{"compound": "trigonal Sc3InAl2N6", "space_group": "P3m1", "method": "PET-OMAD-S (machine-learned potential)", "elastic constant C44 [GPa]": 123.3, "Poisson's ratio (Hill average)": 0.231, "longitudinal speed of sound in a polycrystal [km/s]": 8.829, "transverse speed of sound in a polycrystal [km/s]": 5.225, "elastic Debye temperature [K]": 788.7}
{"compound": "trigonal GaAl5PAs5", "space_group": "P3m1", "system": "+1.2% isotropic strain within the (0001) plane", "method": "GFN1-xTB (tight binding)", "volume [Å³ per atom]": 22.3}
{"compound": "tetragonal MgCd4O5", "space_group": "I4/m", "system": "+2% isotropic strain within the (100) plane", "method": "SevenNet-0 (machine-learned potential)", "volume [Å³ per atom]": 13.2}
{"compound": "hexagonal LaAuSn", "space_group": "P6_3mc", "method": "vdW-DF", "volume [Å³ per atom]": 28.1}
{"compound": "ZrGeO4", "space_group": "I-4m2", "method": "PET-OMat-S+D3(BJ) (machine-learned potential)", "bulk modulus [GPa]": 174, "measured": "ZrGeO4 (I41/a): bulk modulus = 238 GPa (high-pressure angle-dispersive powder X-ray diffraction)"}
{"compound": "stannite-type Cu2HgGeS4", "system": "shear strain of +3.38% between the [001] and [110] directions", "method": "optPBE-vdW", "energy relative to the unstrained cell [meV/atom]": 2.483, "shear stress [GPa]": 1.128}
{"compound": "tetragonal CeScSi", "space_group": "I4/mmm", "system": "-3% isotropic strain within the (001) plane", "method": "DFT (PBEsol)", "strain normal to the (001) plane [%]": 1.792}
{"compound": "triclinic CsVOBrCl3", "space_group": "P1", "method": "N12-SX", "calculated band gap [eV]": 2.20}